{"compound": "cubic BP", "system": "biaxially strained by -1.2% in the (111) plane", "experimental value": "BP (F-43m): smallest direct gap = 4.25 eV (film, photo- and electroreflectance)", "method": "DFT-r2SCAN", "computed smallest direct gap [eV]": 3.458}